Calculated properties

crystal; space group; system; method; remark; result; lab value
Hf3Zr2O4N; R3m; -; SevenNet-l3i5 (machine-learned potential); -; "shear modulus (Hill average) 50.71 GPa; Young's modulus (Hill average) 143.1 GPa; elastic constant C11 328.0 GPa; elastic constant C12 206.1 GPa; elastic constant C13 256.6 GPa; elastic constant C33 329.6 GPa"; -
NiCuAl; Cm, No. 8; uniaxial strain ε = -1.2% along [001]; GGA-PBE; -; "longest distance from Ni to its first shell of neighbours 2.721 Å; mean transverse strain 0.443 %"; -
LuAuSn; P6₃mc, No. 186; pressure: 4.5 GPa; GGA-PBE; -; density of states at the Fermi level 0.148 states/eV per atom; -
Mo₃SnSe₈; -; two-dimensional structure; LDA; doubtful; work function 5.44 eV; -
rocksalt BaSe; -; pressure: 1 GPa; r²SCAN; -; "lattice constant a 6.618 Å; density 4.957 g/cm³; mean distance to the nearest neighbour 3.309 Å; shortest distance from Ba to its first shell of neighbours 3.309 Å; longest distance from Ba to its first shell of neighbours 3.309 Å; change in volume -2.430 %"; "BaSe (Fm-3m) at ambient pressure: a = 6.6 Å; BaSe (cubic, Fm-3m) at ambient pressure: density 5.02 g/cm³ (298 K)"
CuNiVO₄; Cmcm, No. 63; -; r²SCAN; -; largest spin moment on one atom 1.650 μB; -
InGa₅N₆; R3, No. 146; -; LDA; -; theoretical band gap 1.20 eV; -
BiCl₃; -; two-dimensional structure; GGA-PBE; -; ionization energy 7.92 eV; -
VCuCl₂F; C2/m, No. 12; pressure: 6 GPa; r²SCAN; -; "longest distance from Cu to its first shell of neighbours 2.366 Å; change in volume -9.193 %"; -
Mg₂PtPd; Fm-3m, No. 225; -; r²SCAN; -; volume 15.5 Å³/atom; -
Al₃PAs₂; Imm2, No. 44; -; PET-OMAD-S (machine-learned potential); -; lowest optical phonon at the zone centre (negative if imaginary) 86.66 cm⁻¹; -
Cd₅Mg₃Te₈; Cm, No. 8; -; GGA-PBE; -; volume 35.6 Å³/atom; -
Mg₂CdZn₂Te₅; Imm2, No. 44; (010) biaxial strain, ε = -1.5%; r²SCAN; -; "longest distance from Te to its first shell of neighbours 2.809 Å; strain normal to the (010) plane 1.270 %"; -
RuCo₂Ni₂Si₁₀; I4mm, No. 107; -; GGA-PBEsol; -; energy of formation -0.50 eV/atom; -
Ge2BiSb3Te8; Cm; -; MACE-MPA-0 (machine-learned potential); -; energy of formation -0.03 eV/atom; -
Ge₂ZrHfO₆; Pmm2, No. 25; -; GGA-PBEsol; -; energy of formation -2.31 eV/atom; -
GeTe; -; two-dimensional structure, in-plane εxx = εyy = -1%; HSE06@PBE; -; ionization energy 4.21 eV; -
CdHgI₄; -; two-dimensional structure; PBE+D3; -; ionization energy 6.27 eV; -
InGa3N4; Pm; -; GGA-PBEsol; -; hole mass (harmonic mean over directions) 0.336 m_e; -
GeBi2Se2Te2; I-4m2; at 4 GPa; GGA-PBE; -; volume 29.4 Å³/atom; -
CrF₂; P2₁/c, No. 14; (100) biaxial strain, ε = +1.2%; PBE+D3(BJ); without LO-TO splitting; top optical phonon 476 cm-1; -
HfTiSe₂Te₂; -; two-dimensional structure, uniaxial ε = +1% along the shortest lattice translation; GGA-PBE; -; "energy relative to the unstrained cell 0.320 meV/atom; uniaxial stress, positive in tension 0.455 N/m"; -
alpha-BiB₃O₆; -; -; PET-OMAD-S (machine-learned potential); -; volume 11.6 Å³/atom; volume 11.13 Å³/atom (diffraction)
Pb₆SnSe₇; I4/mmm, No. 139; -; GGA-PBE; -; volume 29.7 Å³/atom; -
CTe₃S; Cm, No. 8; -; rev-vdW-DF2; -; density of states within about 0.2 eV of the Fermi level 0.257 states/eV per atom; -
VMoGe₄; P2₁/m, No. 11; uniaxial strain ε = -1% along [100]; GGA-PBE; -; "density of states within about 0.4 eV of the Fermi level 0.460 states/eV per atom; energy relative to the unstrained cell 0.981 meV/atom; uniaxial stress, positive in tension -1.974 GPa"; -
NaMgF3; Cmcm; started as Cmcm; r2SCAN+rVV10; -; energy of formation -3.52 eV/atom; NaMgF3 (Pnma): formation enthalpy -1702 kJ/mol (powder, 298 K, precipitation calorimetry)
Sn₅Ge₃Si₂; Cm, No. 8; (001) biaxial strain, ε = -0.5%; GGA-PBE; -; "energy relative to the unstrained cell 0.498 meV/atom; mean in-plane stress, positive in tension -0.489 GPa"; -
HgZnSe₂; P3m1, No. 156; -; GGA-PBE; -; "lattice constant a 4.220 Å; lattice constant c 6.999 Å; density 6.522 g/cm³; mean distance to the nearest neighbour 2.544 Å"; -
Zr₆TiN₇; R-3m, No. 166; -; r²SCAN; -; density of states within about 0.4 eV of the Fermi level 0.326 states/eV per atom; -
InGaAl₂N₄; P-42m, No. 111; -; r2SCAN+D3(BJ); -; theoretical smallest direct gap 2.423 eV; -
C15b Laves phase MgCu₄Sn; -; pressure: 4 GPa; revTPSS; -; theoretical band gap 0.00 eV; -